DFT results

Formula	Space group	Theory	Volume [Å³/atom]	experimental value
GeSbTe	Pnna	HSE06+D3	30.0	-
Be2SiO4	I-42m	DFT-r2SCAN	8.5	Be2SiO4 (R-3): volume 8.85 Å³/atom (diffraction)
Sc2Tc3Rh	P63/mmc	DFT-r2SCAN	16.6	-
AgBiSnSe3	P3m1	r2SCAN+rVV10	25.4	-
Ra6Pt2TlBi	Pmn21	r2SCAN+rVV10	44.7	-
Ta3S4	P63/m	vdW-DF3-opt2	18.9	-
Nb2VO6	P42/mnm	r2SCAN+U	11.6	-
K2SnNb3O9	P3m1	DFT-PBEsol	12.9	-
half-Heusler FeTiTe	-	r2SCAN+rVV10	16.5	-
MgGa(CN2)2(OH)	P1	r2SCANh	10.4	-
LaB2C2	P4/mbm	DFT-r2SCAN	11.6	volume 11.55 Å³/atom (diffraction)
Ba3P2S8	P21/c	r2SCAN+rVV10	25.6	-
SrGe2Br6	Pa-3	DFT-HSE06	43.6	-
BaBeGe	P63/mmc	DFT-PBEsol	23.9	-
Ta2Nb2C3S2	P-3m1	r2SCAN+D4	13.7	-
Ra2Pt2Cu	Immm	DFT-PBEsol	25.4	-
tetragonal LaVO4	I41/amd	DFT-r2SCAN	15.2	LaVO4 (P21/c): volume 13.91 Å³/atom (diffraction)
Bi2Ge3Te6	R-3m	r2SCAN+rVV10	30.2	Bi2Ge3Te6 (R3m): volume 28.37 Å³/atom (diffraction)
TiSn7O16	Immm	DFT-r2SCAN	11.9	-
LiCuSn2Te3	R3m	DFT-HSE06	27.4	-
Al2WO6	P42/mnm	DFT-r2SCAN	9.6	-
BaSrSn	F-43m	DFT-r2SCAN	46.5	-
Zr4AlC3	P63/mmc	r2SCAN+rVV10	15.2	-
IrAlSi6	R-3m	DFT-r2SCAN	18.5	-